Simulation summary

Task: estimate the r2SCAN meta-GGA result for the (010) surface of AgMg2GaS4 [Pmn21].
Answer: surface formation energy 0.5 J/m^2

Q: What does r2SCAN meta-GGA give for monoclinic Cu₂MgSiSe₃S [No. 8]?
A: The minimum anti-site pair energy is 0.34 eV.

Task: estimate the r2SCAN meta-GGA result for rhombohedral Ti₅Al₂CN₂ [No. 160].
Answer: atomic volume 13 Å³/atom

Q: What does r2SCAN meta-GGA give for Zr3PtC [Pnma]?
A: The net magnetic moment μ is 0.0 μB/atom.

Task: estimate the r2SCAN meta-GGA result for triclinic La₁₃Ga₂ [No. 2].
Answer: ΔHf -0.2 eV atom⁻¹

Q: What does r2SCAN meta-GGA give for tetragonal LiSrCa₂ [No. 99]?
A: The computed bandgap energy is 0.0 eV.

Task: estimate the r2SCAN meta-GGA result for triclinic Hf₁₄ZrOsO₃₂ [No. 1].
Answer: modulus of rigidity (G) 103 GPa and Young's modulus 266 GPa

Task: estimate the HSE06 hybrid DFT result for CuNbO3 [C2/m].
Answer: computed lowest direct bandgap 2.43 eV, computed band-gap energy (incl. SOC) 2.36 eV, crystal density 4.83 g/cm^3 and energy relative to the most stable decomposition products 12 meV atom⁻¹
In experiments on it, the smallest direct gap is 2.09 eV (powder, diffuse reflectance) and the band gap is 1.89 eV (powder, diffuse reflectance).

Task: estimate the r2SCAN meta-GGA result for tetragonal CaCu₂Zn₉ [No. 141].
Answer: atomic volume 15 Å³/atom

Q: What does the study of adsorption in HSE06 (starting from r²SCAN's structures) give for orthorhombic Rh₆In₅Ga(010) [No. 65]?
A: The HSE06-calculated hydrogen adsorption energy ΔE_H is -0.43 eV, the adsorption energy E_ads of CO calculated with the HSE06 hybrid functional is -1.727 eV and the HSE06 adsorption energy difference E_ads(H) − E_ads(CO) is 1.29 eV.

Q: What does r2SCAN meta-GGA give for rhombohedral Ba₃Co₁₀O₁₇ [No. 166]?
A: The crystal density is 6.37 g/cm^3, the energy relative to the most stable decomposition products is 28 meV atom⁻¹, the cohesive energy is 5.04 eV atom⁻¹ and the density of states at the Fermi level is 0.50 per eV per atom.

Task: estimate the HSE06 hybrid DFT result for monoclinic MgSbF₅ [No. 14].
Answer: ΔHf -2.9 eV atom⁻¹

Q: What does r2SCAN meta-GGA give for the (11-21) surface of Sm2RhGe3 [P63/mmc]?
A: The surface formation energy is 1.2 J/m^2.

Q: What does r2SCAN meta-GGA give for CaAl28O42 [R-3] (no spin)?
A: The ΔHf is -3.1 eV atom⁻¹.

Task: estimate the r2SCAN meta-GGA result for monoclinic InNb₃O₉(001) [No. 11].
Answer: surface formation energy 1.0 J/m^2

Task: estimate the r²SCAN+rVV10 result for the (131) surface of BaPt4GaGe [Cmmm].
Answer: surface formation energy 1.2 J/m^2